r2SCAN+rVV10 run on cuprous aluminum tetrabromide [#112] finished: computed band-gap energy = 2.71 eV [measured: optical gap = 4.39 eV (powder, diffuse reflectance onset)]